Task: estimate the PBEsol result for rock-salt TaC (Fm-3m).
Answer: average volume per atom 11.0 Å³ per atom
Measurements on TaC (Fm-3m) find a volume of 11.04 Å³/atom (diffraction).

Task: estimate the r2SCAN result for cubic Ni3FeS4 (P-43m) (remark: doubtful).
Answer: average volume per atom 17.0 Å³ per atom

Task: estimate the r2SCAN result for rhombohedral Zn5PbS4Te2 (R3).
Answer: computed minimum direct band gap 2.501 eV

Task: estimate the v2-sregTM result for tetragonal Al6Ga4TiHf (I-42m).
Answer: DOS within ~0.4 eV of EF 0.413 states/eV per atom

Task: estimate the PBEsol result for TiAl3-type Pt3V (collinear AFM, moments changing sign from one (110) plane to the next).
Answer: mass per unit volume 18.33 g/cm^3 and average distance from each atom to its closest neighbor 2.716 Å

Task: estimate the N12 result for Sc6Ru3Zn3BC2 (C2/m).
Answer: DOS within ~0.4 eV of EF 0.397 states/eV per atom

Task: estimate the r2SCAN result for trigonal MoZrSi2C4 (P3m1).
Answer: average volume per atom 12.5 Å³ per atom

Task: estimate the BEEF-vdW result for trigonal Mo2W2S5Te3 (P3m1) (uniaxial strain ε = -0.8% along [11-20]).
Answer: total energy per atom referenced to zero strain 0.779 meV atom⁻¹ and uniaxial stress (+ tensile, − compressive) -1.345 GPa

Q: What does PBEsol give for Al5N3PAs (R3m) (at 10 GPa)?
A: The computed band gap Eg is 0.00 eV.

Q: What does PBEsol give for Co2AgAl3 (P3m1) (on the lattice of Co2CuAl3)?
A: The DOS within ~0.2 eV of EF is 0.656 states/eV per atom, the spin polarisation near the Fermi level is -41.61 %, the maximum local spin moment is 1.687 μ_B, the MAE per atom (> 0 for easy axis) is 0.046 meV atom⁻¹, the MCA energy density (+ easy axis, − easy plane) is 0.565 MJ/m³ and the orbital contribution to the magnetic moment of the most magnetic element is 0.081 μ_B.

Q: What does PBEsol give for Ba2BiTaO6 (Pmm2) (-2% uniaxial strain along [010])?
A: The total energy per atom referenced to zero strain is 1.429 meV atom⁻¹ and the uniaxial stress (+ tensile, − compressive) is -1.232 GPa.

Q: What does r2SCAN give for rhombohedral Cr2LiIO6 (R3)?
A: The magnetization M is 0.00 μ_B/atom.

Task: estimate the PBEsol result for Sr2NiH4 (I4/mmm).
Answer: computed minimum direct band gap 0.396 eV

Task: estimate the EAM (force field) result for Zr4Mo3 (C2/m).
Answer: lowest optical phonon frequency at Γ (imaginary shown as negative) 105.3 cm^-1

Q: What does HSE06 give for La5AgS8 (I-4) (+1.6% biaxial strain in the (100) plane)?
A: The effective mass of electrons is 0.73 mₑ.

Q: What does TPSS give for orthorhombic AlIn2BP4 (Amm2)?
A: The E_form is -0.11 eV atom⁻¹.